First-principles data

Al3Ga3InSb7 in P1, No. 1, neutral Sb vacancy (V_Sb) (site 4 of 7), 28-atom cell | HSE06 (remark: doubtful: the run may have ended in a false, metastable or unconverged electronic or spin state) | calculated widest gap near the Fermi level: 0.229 eV
SnGe5S3Te3 in P1, No. 1, Se replacing Te (Se_Te) (site 3 of 3), 1 in 12 | HSE06 | calculated widest gap near the Fermi level: 0.624 eV | calculated gap between filled and empty levels: 0.624 eV
Lu2Ge2O7 in C2/m, Cl substituting for O (site 3 of 3), 1 in 21 | CAM-B3LYP (remark: doubtful) | calculated widest gap near the Fermi level: 4.724 eV
rhombohedral CaUO4, neutral F interstitial (F_i), 24-atom cell | HSE06 | calculated widest gap near the Fermi level: 2.759 eV | calculated gap between filled and empty levels: 0.495 eV | net spin moment of the cell: 1 μB | largest spin moment on one atom: 0.571 μB
PtS in P42/mmc, Mo substituting for Pt, 5% Mo | r2SCAN (remark: doubtful: the cells may differ in a second way, such as a distortion that only some of them made, so their differences needn't come from the stated change) | calculated widest gap near the Fermi level: 0.238 eV | calculated gap between filled and empty levels: 0.000 eV [experiment: undoped PtS (P42/mmc): band gap 0.64 eV (thermal gap)]
chalcopyrite ZnSnAs2 in I-42d, W substituting for Zn, 10% W | HSEsol | calculated widest gap near the Fermi level: 0.506 eV | calculated gap between filled and empty levels: 0.379 eV [experiment: undoped ZnSnAs2 (I-42d): band gap 0.7 eV (polycrystal, thermal gap from Arrhenius slope of high-temperature conductivity)]
CdCu2SiS2Se2 in C2, No. 5, Cl replacing S (Cl_S), 1 in 8 | optB88-vdW | calculated widest gap near the Fermi level: 0.665 eV | calculated gap between filled and empty levels: 0.000 eV
Al3AgAs2Te2 in P-4m2, No. 115, Se replacing Te (Se_Te), 1 in 8 | LDA | calculated widest gap near the Fermi level: 0.598 eV | calculated gap between filled and empty levels: 0.598 eV